Task: estimate the rVV10 result for alpha-GeSe in Pnma.
Answer: bulk modulus 28 GPa
Experiment gives it a bulk modulus of 37.9 GPa.

Task: estimate the PET-OMat-S (machine-learned potential) result for NiPdSi2 in P21.
Answer: bulk modulus 157 GPa

Task: estimate the GGA-PBEsol result for rock-salt PbS in Fm-3m (at 4 GPa).
Answer: bulk modulus 77 GPa
Experiment gives PbS (Fm-3m) at ambient pressure a bulk modulus of 52.8 GPa.

Q: What does GGA-PBEsol give for In3P2Sb in Imm2?
A: The bulk modulus is 57 GPa.

Q: What does GFN1-xTB (tight binding) give for silver copper chloride (AgCuCl₂) in R-3m, no. 166?
A: The bulk modulus is 74 GPa.

Q: What does PET-OMat-S (machine-learned potential) give for the Sc-Hf-Zr compound ScHf₂Zr in Pmm2, no. 25?
A: The bulk modulus is 88 GPa.

Q: What does EAM (force field) give for the Pd-Fe compound Pd₃Fe in Pm-3m, no. 221 (fixed Ni₃Fe cell)?
A: The bulk modulus is 501 GPa.
Experiment gives Pd3Fe (atomically ordered cubic (Cu3Au type), Pm-3m) a bulk modulus of 183 GPa (high-pressure powder neutron diffraction).

Q: What does SevenNet-l3i5 (machine-learned potential) give for the Ag-Pd-Co-Sn compound Ag₄PdCoSn₂ in Pm, no. 6?
A: The bulk modulus is 105 GPa.

Q: What does GGA-PBE give for WC-type NbN?
A: The bulk modulus is 314 GPa.
In the lab, NbN (hexagonal epsilon-NbN, P63/mmc) shows a bulk modulus of 373.3 GPa (ceramic, 300 K, ultrasonic interferometry).

Q: What does GGA-PBEsol give for the Au-Li-Ga compound AuLiGa in F-43m, no. 216 (fixed AuZnGa cell)?
A: The bulk modulus is 63 GPa.

Q: What does GGA-PBEsol give for strontium titanium oxide (SrTiO₃) in Pm-3m, no. 221 (fixed SrMnO₃ cell)?
A: The bulk modulus is 262 GPa.
Experimentally, unstrained SrTiO3 (Pm-3m) has a bulk modulus of 176 GPa.

Task: estimate the PET-OMat-S (machine-learned potential) result for h-ScN in P6₃/mmc, no. 194.
Answer: bulk modulus 153 GPa
Measurements on ScN (Fm-3m) find a bulk modulus of 221 GPa (powder, synchrotron XRD in a diamond anvil cell to 53.9 GPa).